| Crystal | Space group | System | Method | Remark | Result | experiment |
|---|---|---|---|---|---|---|
| niobium diselenide | P6$_3$/mmc, #194 | freestanding sheet, number of layers: 5 | LDA (VWN) | - | DOS within ~0.2 eV of E$_F$ 0.879 states/eV per atom | - |
| TiSi$_2$C$_3$ | P6$_3$mc, #186 | - | HSE | - | theoretical max. energy gap near E$_F$ 1.901 eV; theoretical E$_{LUMO}$ − E$_{HOMO}$ 1.901 eV | - |
| Ge$_3$Si$_3$N$_8$ | P$\bar{6}$, #174 | neutral N$_\text{Ge}$ defect, 28-atom supercell, referenced to the pure elements | revTPSS | doubtful: it includes the strain energy of another functional's geometry | defect formation energy 7.06 eV | - |
| indium monotelluride (10$\bar{1}$0) | P6$_3$/mmc, #194 | 3.7 Å thick | DFT-LDA | - | theoretical VBM–CBM gap 0.00 eV | bulk InTe (I4/mcm): band gap 0.22 eV (polycrystal, optical absorption) |
| CuPt-ordered In$_2$AsSb (11$\bar{2}$0) | - | 8.9 Å thick | GGA-PBEsol | - | electron affinity (EA) 4.02 eV | - |
| WMoTe$_4$ | Cm, #8 | - | PET-OMat-S+D3(BJ) (machine-learned potential) | - | E$_{form}$ -0.18 eV per atom | - |
| 1T-hafnium disulfide | - | freestanding sheet, number of layers: 2 | HSE06@PBE | - | theoretical VBM–CBM gap 2.16 eV | bulk HfS2 (P-3m1): band gap 1.9 eV |
| alpha-iron | - | neutral V$_\text{Fe}$ defect, 32-atom supercell, referenced to the pure elements | GGA-PBE | - | defect formation energy 2.28 eV | Fe (bcc, Im-3m): vacancy formation energy 1.54 eV (paramagnetic) |
| Fe2B | I4/mcm | (101) surface, 4.8 Å film | GGA-PBEsol | - | work function Φ 4.45 eV | Fe2B (I4/mcm): work function 3.3 eV |
| Sr4Al2TaNbO12 | I4/mmm | - | SevenNet-0 (machine-learned potential) | - | G$_H$ 100.1 GPa; E$_{VRH}$ 250.1 GPa; maximum zone-centre vibrational frequency of the computational cell 927.4 1/cm; Poisson's ratio from the Hill-averaged bulk and shear moduli 0.249; longitudinal sound speed in the polycrystalline material 7.183 km/s; v$_t$ (polycrystal) 4.151 km/s | - |
| Ti$_3$IrSi$_4$ | Pm, #6 | - | GGA-PBEsol | - | DOS within ~0.4 eV of E$_F$ 0.560 states/eV per atom | - |
| WMoS3Se | P3m1 | neutral Mo-on-W antisite, 24-atom cell | PBE+D3(BJ) | - | average outward displacement of the defect's nearest neighbors -0.003 Å; maximum host-atom displacement 0.006 Å | - |
| Cd$_3$F$_2$Br$_4$ (100) | I4/mmm, #139 | 4.1 Å thick | SevenNet-l3i5+D3(BJ) (machine-learned potential) | - | surface energy σ 0.25 J/m2 | - |
| calcite-type indium borate | - | - | r²SCAN | - | a 4.850 Å; lattice constant c 15.51 Å | a = 4.78, c = 15.49 Å (G0_1 (calcite type)) |
| RhCoAl$_2$ | P4/mmm, #123 | Cu$_\text{Rh}$ defect, on 1 of 8 sublattice sites | GGA-PBE | - | a 4.142 Å; lattice constant c 2.949 Å; average distance from the impurity site to the 8 nearest atoms 2.529 Å; relative change in volume per atom -0.098 % | - |
| TiTaAl$_4$ (010) | Amm2, #38 | 7.7 Å thick | optB88-vdW | - | work function Φ 4.59 eV | - |
| SrSn$_4$ | Cmcm, #63 | - | r²SCAN | doubtful: it includes the strain energy of another functional's geometry | E$_{form}$ -0.29 eV per atom | - |
| rock salt zinc oxide (110) | - | 6.0 Å thick | GGA-PBEsol | - | surface energy σ 1.54 J/m2 | - |
| LuNiZnIn (110) | F$\bar{4}$3m, #216 | 4.6 Å thick | GGA-PBEsol | - | average nearest-neighbor distance 2.598 Å; film thickness measured between the outermost atomic centers 2.888 Å; shortest interatomic distance 2.518 Å | - |
| ordered MoS0.5Se0.5Te | P3m1 | Fe at the Mo position (Fe_Mo) (next to 6 Te), 1 in every 8 substituted | rev-vdW-DF2 | - | M$_{tot}$ per cell 2.003 μB; maximum spin magnetic moment on a single atom 1.797 μB | - |
| Nb$_2$CN | Pm, #6 | O$_\text{C}$ defect (site 1 of 3), on 1 of 6 sublattice sites | LAK | doubtful: it includes the strain energy of another functional's geometry | ΔE$_{sub}$ -3.20 eV | - |
| Ti$_2$Pt$_2$SiGe | P$\bar{4}$m2, #115 | neutral Pt$_\text{Ge}$ defect, calculated in a cell of 24 atoms | DFT-LDA | - | average outward displacement of the defect's nearest neighbors 0.110 Å; maximum host-atom displacement 0.113 Å | - |
| 2H-MoTe2 | P63/mmc | neutral Te interstitial, 24-atom cell | rev-vdW-DF2 | - | maximum host-atom displacement 0.416 Å | - |
| zinc blende cadmium telluride | - | neutral Cd$_\text{Te}$ defect, supercell size: 32 atoms, chemical potential limit: Cd-rich | rSCAN | doubtful: it includes the strain energy of another functional's geometry | defect formation energy 2.61 eV | - |
| MgZnSe$_2$ (11$\bar{2}$0) | R3m, #160 | 6.1 Å thick | HSE | - | electron affinity (EA) 3.13 eV | - |
| cubic strontium titanate | Pm$\bar{3}$m, #221 | - | BLYP | - | theoretical max. energy gap near E$_F$ 1.898 eV; theoretical E$_{LUMO}$ − E$_{HOMO}$ 1.898 eV | band gap 3.25 eV (perovskite, ellipsometry) |
| MgZnO2 | P3m1 | (11-20) surface, 4.9 Å film | GGA-PBEsol | - | ionization potential 5.77 eV | - |
| chalcopyrite zinc germanium phosphide | I$\bar{4}$2d, #122 | - | DFT-LDA | - | V/N 19.2 Å3/atom | volume 20.05 Å³/atom (diffraction) |
| Heusler MnNi$_2$Sb | - | - | GGA-PBEsol | - | a 5.965 Å; ρ 9.204 g cm⁻³; average nearest-neighbor distance 2.583 Å; shortest interatomic distance 2.583 Å | a = 6.001 Å (L2_1) |
| PtAuSn2 | P-3m1 | (11-20) surface, 8.6 Å film | GGA-PBE | - | work function Φ 4.48 eV | - |
| Ti$_2$N$_2$FBr | Pmm2, #25 | freestanding sheet, number of layers: 2 | GGA-PBEsol | - | theoretical VBM–CBM gap 0.20 eV | - |
| GaAlAs2 | P3m1 | (11-20) surface, 8.0 Å film | HSE06@PBE | - | theoretical VBM–CBM gap 2.14 eV | - |